- In (space group I4/mmm), +2.4% uniaxial strain along [100]: LDA density of states within about 0.2 eV of the Fermi level 0.429 states/eV per atom, mean Fermi velocity 15.44 10⁵ m/s, Drude plasma energy (mean over directions) 11.01 eV, resistivity times mean free path, ρλ (mean over directions) 6.759 10⁻¹⁶ Ω m² [measured: unstrained In (I4/mmm): plasma energy = 10.9 eV (unrestricted Drude plus two-Lorentz fit)]